compound & symmetry & case & theory & calculated E$_{gap}$ [eV] & experiment \\
\hline
GeBiSbTe4 & R3m & - & rev-vdW-DF2 & 0.3 & GeBiSbTe4 (trigonal, R-3m): band gap 0.2 eV \\
MnSb$_2$Se$_4$ & C2/m, No. 12 & ferromagnetic order & HSE03 & 0.9 & MnSb2Se4 (C2/m): band gap 0.31 eV (powder, infrared diffuse reflectance) \\
TiCoAl$_2$ & P3m1, No. 156 & - & r²SCAN & 0.0 & - \\
zinc blende magnesium telluride & - & - & PBE0@PBE & 3.8 & band gap 3.4 eV (zincblende, direct, low temperature) \\
Cs$_3$KAg$_2$Sb$_2$ & Pm, No. 6 & +3% biaxial strain in (001), no Poisson relaxation & HSE06@PBE & 1.5 & - \\
B$_4$AsN$_3$ & P-43m, No. 215 & - & r2SCAN0 & 2.4 & - \\
β-sodium disulfide & P6$_3$/mmc, No. 194 & - & GLLB-SC & 2.8 & - \\
VMoS4 & - & sheet, on the lattice of NbMoS4 & LDA (VWN) & 0.0 & - \\
Pt3NiSi4 & Pm & - & revPBE & 0.0 & - \\
Sb$_2$S$_2$Te & I4/mmm, No. 139 & at p = 6 GPa & TPSS & 0.0 & - \\
Ti$_3$SiO$_8$ & P2/m, No. 10 & (001) in-plane biaxial strain of -3.6% & GW (G₀W₀@PBE) & 3.4 & - \\
Sc3AlN4 & Pm & - & HSE03 & 1.9 & - \\
copper monoselenide & P4/nmm, No. 129 & - & PBE+D3(BJ)+SOC & 0.0 & - \\
β-zinc diphosphate & C2/m, No. 12 & at p = 3 GPa & rSCAN & 4.7 & - \\
As4S3Se3 & - & sheet, +2% biaxial strain in its plane & HSE06@PBE & 1.3 & - \\
InGaP2 & P3m1 & - & GW (G₀W₀@PBE) & 1.1 & Ga0.5In0.5P (alloy, F-43m): band gap 1.9 eV (298 K, direct, random alloy (disordered Ga/In)) \\
Zn$_3$HgSe$_4$ & Pm, No. 6 & (010) in-plane biaxial strain of -0.5% & HSE06@PBE & 1.5 & - \\
Zr2N2S & P63/mmc & +1.5% uniaxial strain along [1-100] & HSE06@PBE & 1.6 & Zr2N2S (P63/mmc): optical gap 2.9 eV (film, nanostructure, 99 nm, ellipsometry) \\
tetragonal yttrium oxychloride & P4/nmm, No. 129 & - & PBE0 & 7.1 & - \\
CdZn$_3$O$_4$ & P4/mmm, No. 123 & - & GGA-PBE & 0.0 & CdZn3O4 (alloy, P63mc): band gap 2.46 eV (film, near-band-edge luminescence) \\
TiSn$_2$SSe$_5$ & P3m1, No. 156 & under uniaxial strain of +3% in the [11-20] direction, other dimensions fixed & MS2 & 0.4 & - \\
Ge2SbScSe5 & - & sheet, +2% biaxial strain in its plane & HSE & 0.9 & - \\
Sb$_3$O$_7$F & Cmmm, No. 65 & +2% biaxial strain in (010), no Poisson relaxation & GGA-PBEsol & 0.0 & - \\
NiRu & P4/mmm, No. 123 & - & r²SCAN & 0.0 & - \\
Nb2O5 & P2/m & -3% uniaxial strain along [010], other dimensions held & HSE06@PBE & 3.9 & unstrained Nb2O5 (monoclinic, P2/m): band gap 3.1 eV (powder, diffuse reflectance spectroscopy) \\
cubic CuCs$_{2}$AsI$_{6}$ & No. 225 & - & PW91 & 0.0 & - \\
B-tantalum(V) oxide & - & - & HSE06@PBE & 5.0 & Ta2O5 (Amm2): band gap 4.0 eV (powder, diffuse reflectance) \\
strontium aluminum niobate & P4/mmm, No. 123 & - & PBE0@PBE & 3.2 & - \\
Ge3Sn & P21/m & +0.8% biaxial strain in the (001) plane & LDA & 0.0 & - \\
HfSi5N8 & Pm & - & GFN1-xTB (tight binding) & 1.8 & - \\
SnGe3Te4 & Pm & - & LAK & 0.2 & - \\
Pb2GeSi5 & Cm & -3% uniaxial strain along [010], other dimensions held & r²SCAN & 0.0 & - \\